Calculated properties

LaI<sub>2</sub>Br [No. 2] by r2SCAN+rVV10 -> density 5.37 g/cm3, ΔE vs. competing phases 27 meV atom⁻¹, crystal binding energy relative to isolated atoms 4.08 eV per atom
KMo3S3 [P63/m] by HSEsol -> average volume per atom 20.8 A^3/atom
RbYZnO<sub>3</sub> [No. 160] by HSE06 -> magnetization M 0.00 μB/atom
WMnB [No. 83] by r2SCAN -> magnetization M 0.00 μB/atom
Sc<sub>6</sub>ReO<sub>12</sub> [No. 148] by r2SCAN -> magnetization M 0.00 μB/atom
Fe4Co3As [Im-3m] by r2SCAN -> formation energy per atom -0.01 eV per atom
ErMgSn [No. 139] by PBE -> average volume per atom 25.2 A^3/atom
Zr<sub>3</sub>Fe<sub>3</sub>Ga<sub>2</sub>Si [No. 189] by PBE -> average volume per atom 15.6 A^3/atom
Ba2LaInSe5 [Cmc21] by HSE06 -> calculated band gap 1.92 eV
tetragonal CaTiO<sub>3</sub> by r2SCAN -> formation energy per atom -3.43 eV per atom [experiment: CaTiO3 (Pnma): formation enthalpy = -1661 kJ/mol (298 K, Kubaschewski's thermochemical tables)]
TiFe [Pm-3m] by r2SCAN -> magnetization M 0.00 μB/atom
NaMoF<sub>4</sub> [No. 2] by r2SCAN -> formation energy per atom -2.75 eV per atom
CsMgAs [P63/mmc] by HSE06 -> calculated band gap 1.34 eV
Ca<sub>5</sub>Cu<sub>2</sub>N<sub>6</sub> [No. 139] by r2SCAN -> density 3.49 g/cm3, crystal binding energy relative to isolated atoms 4.24 eV per atom, Fermi-level density of states 0.43 per eV per atom
BaMg5P4 [P-3m1] by r2SCAN -> average volume per atom 22.2 A^3/atom
Na<sub>3</sub>InV<sub>2</sub>O<sub>8</sub> [No. 12] by r2SCAN -> average volume per atom 13.2 A^3/atom